Crystal  Symmetry  System  Method  Remark  Computed band gap [eV]  lab value
W2TeO9  Cmmm, orthorhombic  -2.4% [001] uniaxial strain  HSE06@PBE  -  2.3  -
Li2MnV3O8  R3m  -  HSE06  -  1.7  -
dibismuth tritelluride  -  2D slab  BLYP  -  0.8  -
Ir3CuAl12  Pmm2  -  LDA  -  0.0  -
TiSnSi2O8  Pmmm, orthorhombic  -  HSE06  -  3.0  -
GaAlSb2  P3m1, trigonal  -  HSE06@PBE  -  0.7  -
BaSrTi2O6  P4/mmm  +1.5% biaxial strain in the (001) plane  GW (G0W0 from PBE)  -  3.2  BaSrTi2O6 (alloy, Pm-3m): band gap 3.46 eV (film, optical absorption edge)
PtKS6I  P312, trigonal  with the lattice vectors of KNiS6I  PBEsol  doubtful: the gap is so narrow that the bands may be crossed or inverted  0.1  -
Ga6Te3SeS2  -  2D slab  GLLB-SC  -  2.3  -
zinc-blende InP  F-43m  -  r2SCAN  -  1.0  band gap 1.35 eV (cubic (-43m))
BeCd4Zn3Te8  Pm  -  HSE06@PBE  -  2.0  -
NaS  P63/mmc  -  r2SCAN  -  0.0  -
PbSnSi4Ge6  Pm, monoclinic  (010) in-plane biaxial strain of -3%  optB88-vdW  -  0.0  -
Sn3SiO8  Pmmm  +2% biaxial strain in the (010) plane  HSEsol  -  2.1  -
MoWTe4  -  2D slab  HSE03  -  1.4  -
AlGaIn2O6  R3, rhombohedral  -  HSE06@PBE  doubtful: the step to a band edge, which was taken from another method's bands, may not hold here  3.8  -
NbGaS2Se2  P2/m, monoclinic  -  PBE+D3(BJ)  -  0.0  -
LiV2O5  Pnma  -  HSEsol  -  2.5  -
zinc-blende boron monoarsenide  -  -  revPBE+SOC  -  1.1  band gap 1.83 eV (zincblende, single crystal, UV-Vis transmission)
chalcopyrite copper indium selenide  -  pressurized to 0.5 GPa  HSE06  -  0.6  CuInSe2 (chalcopyrite, I-42d) at ambient pressure: band gap 0.99 eV
SnGe2Si2  Cm, monoclinic  (001) in-plane biaxial strain of +1.5%  HSE06@PBE  -  0.8  -
W3Nb3C5  Cm, monoclinic  +1.6% [100] uniaxial strain  PBE  -  0.0  -
4H-carborundum  -  (10-10) in-plane biaxial strain of +0.5%  PBE  -  2.1  unstrained SiC (4H, P63mc): band gap 3.3 eV
Al5AsSb4  R3m  +2% biaxial strain in the (0001) plane  PBE+D4  -  0.3  -
Ti2TaAl3  Pmmm  +3% biaxial strain in the (100) plane  PBEsol  -  0.0  -
gallium monotelluride  -  2D slab  PW91  -  1.4  -
YScAlN3  P3m1  -0.8% biaxial strain in the (10-10) plane  PBEsol  -  0.2  -
Ni2CoGe6  I4/mmm, tetragonal  -  PBEsol  -  0.0  -
Na4SSe  Amm2, orthorhombic  with the lattice vectors of Ag4SSe  HSE03  -  2.5  -
Zn3MgS2Se2  Pm, monoclinic  under +2.4% shear between [001] and [100]  HSE06+D3(BJ)  -  2.7  -
SiIrGe  P6_3/mmc, hexagonal  -  PBE  -  0.0  -
GaIn3P4  Cm, monoclinic  (001) in-plane biaxial strain of +1.5%  HSE06@PBE  -  1.0  In0.75Ga0.25P (P63mc): band gap 1.6 eV (nanostructure, 10 K, photoluminescence assigned to band-to-band emission)